DFT results

* Br4I3Cl (space group Imm2): r2SCAN+D3(BJ) (remark: doubtful: it relaxed to a cell whose proportions differ from the given one's by over 8%) mean electronic relative permittivity 6.687, long-wavelength refractive index (mean over directions) 2.586
* Sn4C5 (space group I4/m): PBEsol lowest optical phonon at the zone centre (negative if imaginary) 109.8 cm⁻¹
* Mn2AlSi (space group P4/mmm): PBEsol bulk modulus 197 GPa
* Li3TaO4 (lithium orthotantalate) (space group C2/m), (001) biaxial strain, ε_∥ = +2%, ε_⊥ = 0: PBEsol lowest optical phonon at the zone centre (negative if imaginary) 70.20 cm⁻¹, mean electronic relative permittivity 3.975, long-wavelength refractive index (mean over directions) 1.994
* Y2CoAl3 (space group Cm): PBEsol energy of formation -0.4 eV per atom
* In5GaP5As (space group P3m1), (11-20) biaxial strain, ε_∥ = +2%, ε_⊥ = 0: PET-OMat-S (machine-learned potential) (remark: without LO-TO splitting) top optical phonon 321 cm⁻¹
* BeCd2Hg2Se5 (space group I-4m2): LDA volume 25 Å³ per atom
* AgBi3O6 (space group P2/m): MACE-MPA-0 (machine-learned potential) bulk modulus 80 GPa
* Li5HF4 (space group R-3m), (0001) biaxial strain, ε = +2%: PET-MAD-S 1.6 (machine-learned potential) energy relative to the unstrained cell 3.057 meV/atom, mean in-plane stress, positive in tension 2.955 GPa
* MgZnO2 (space group R3m), at 2.5 GPa: PBEsol lowest optical phonon at the zone centre (negative if imaginary) 113.1 cm⁻¹, mean lattice thermal conductivity at 300 K 43.76 W/(m K), lattice thermal conductivity across the c axis at 300 K 49.63 W/(m K), lattice thermal conductivity along the c axis at 300 K 32.01 W/(m K), mean lattice thermal conductivity at 300 K with a single isotope of each element 47.97 W/(m K)
* Mg2C3 (magnesium sesquicarbide) (space group C2/m), (100) biaxial strain, ε = +3%: PBEsol energy relative to the unstrained cell 7.863 meV/atom, mean in-plane stress, positive in tension 3.682 GPa
* Al3B2As5 (space group R3m), (10-10) biaxial strain, ε = +1.2%: r2SCANh theoretical smallest direct gap 1.221 eV, energy relative to the unstrained cell 3.557 meV/atom, mean in-plane stress, positive in tension 2.451 GPa
* D019 Ni3Sn, (0001) biaxial strain, ε_∥ = +1.6%, ε_⊥ = 0: vdW-DF3-opt1 theoretical band gap 0.0 eV [measured: unstrained Ni3Sn (P63/mmc): band gap = 0 eV (a metal, no gap)]
* LaRuSi (space group P4/nmm): vdW-DF3-opt2 volume 21 Å³ per atom [measured: volume = 20.92 Å³/atom (diffraction)]
* AgGaSe2O8 (space group C2/m): HSE06 volume 14 Å³ per atom
* SrRhFeB2 (space group I-4m2): HISS (remark: doubtful: a missing or small moment may come from starting with too little spin, or none) density of states within about 0.2 eV of the Fermi level 0.143 states/eV per atom
* TaAgCu4 (space group F-43m): vdW-DF volume 14 Å³ per atom
* corundum-type indium sulfide: HSE06 theoretical band gap 1.4 eV [measured: In2S3 (β, I41/amd): band gap = 2.0 eV]
* Ba3Zr2PbO9 (space group P-3m1), -1.5% biaxial strain in the (0001) plane: r²SCAN (remark: without LO-TO splitting) top optical phonon 797 cm⁻¹
* Mg2OS (space group Pmmn): HSE06 theoretical smallest direct gap 4.372 eV
* KLiMg2Bi2 (space group P4mm): PBEsol mean electron mass 0.07 electron masses
* Bi2STeSe (space group P2/m): r²SCAN theoretical smallest direct gap 0.518 eV
* Ni3Au3Pd2 (space group C222): vdW-DF-cx net moment 0.2 μB per atom
* MoRu3Co2 (space group P-6m2): HSE06 net moment 1.1 μB per atom